Calculated properties

r²SCAN+rVV10 run on AsSeI (P21/c) finished: cell volume per atom = 30.1 Å³/atom [experiment: volume 30.09 Å³/atom (diffraction)]
r²SCAN run on cubic Laves phase Ir2Sr finished: cell volume per atom = 19.0 Å³/atom
r²SCAN run on Ca2MgPd3 (R-3m) finished: cell volume per atom = 19.7 Å³/atom
r²SCAN run on Al5Ba5Pb (P-6m2, #187) finished: cell volume per atom = 32.8 Å³/atom
DFT-LDA run on Nb2CoGa8 (P4/mmm) finished: cell volume per atom = 14.8 Å³/atom
optB86b-vdW run on Ag2Cu3AuI6 (P-4m2) finished: cell volume per atom = 28.3 Å³/atom
r²SCAN+rVV10 run on PbIBr (lead bromide iodide) (Pnma, #62) finished: cell volume per atom = 33.6 Å³/atom
r²SCAN run on Na5Li2Hg (P4/mmm) finished: cell volume per atom = 29.4 Å³/atom
r²SCAN run on In2NbPd3 (P4/mmm, #123) finished: cell volume per atom = 17.0 Å³/atom
r²SCAN run on CdGe2O6Zn (C2/c, #15) finished: cell volume per atom = 11.9 Å³/atom
r²SCAN+rVV10 run on B2Ga2GeO8Sn (P2_1/m, #11) finished: cell volume per atom = 11.7 Å³/atom
r²SCANh run on InAlSiO4 (Pna21) finished: cell volume per atom = 15.1 Å³/atom
HSE06+D3 run on Ta2O5 (C2/m) finished: cell volume per atom = 13.6 Å³/atom [experiment: Ta2O5 (Pmmm): volume 12.73 Å³/atom (diffraction)]
r²SCAN+rVV10 run on Tl4SnS4 (P21/c) finished: cell volume per atom = 28.2 Å³/atom [experiment: volume 28.52 Å³/atom (293 K, diffraction)]
r²SCAN+rVV10 run on PoTe (P4/mmm) finished: cell volume per atom = 34.3 Å³/atom
DFT-LDA run on InLi2Pd (F-43m, #216) finished: cell volume per atom = 15.1 Å³/atom
r²SCAN run on Ba2Cd (I4/mcm, #140) finished: cell volume per atom = 47.8 Å³/atom [experiment: Ba2Cd (I4/mmm): volume 46.23 Å³/atom (diffraction)]
r²SCAN+rVV10 run on AlCuGeTe4 (I-4, #82) finished: cell volume per atom = 29.1 Å³/atom
r²SCAN run on La2PbZn5 (Cmcm, #63) finished: cell volume per atom = 21.9 Å³/atom [experiment: volume 21.98 Å³/atom (200 K, diffraction)]
r²SCAN run on NaBO2 (sodium metaborate) (Pnma, #62) finished: cell volume per atom = 11.3 Å³/atom [experiment: NaBO2 (R-3c): volume 11.08 Å³/atom (diffraction)]
r²SCAN run on Al5Ca3Sc4 (P4/mmm, #123) finished: cell volume per atom = 23.5 Å³/atom
r²SCAN+rVV10 run on BrCl2CsSn (P4/mbm, #127) finished: cell volume per atom = 34.5 Å³/atom
r²SCAN run on defect chalcopyrite CdIn2Te4 (I-4) finished: cell volume per atom = 36.4 Å³/atom [experiment: volume 34.10 Å³/atom (diffraction)]
r²SCAN run on SrNb3O6 (P-62m) finished: cell volume per atom = 14.1 Å³/atom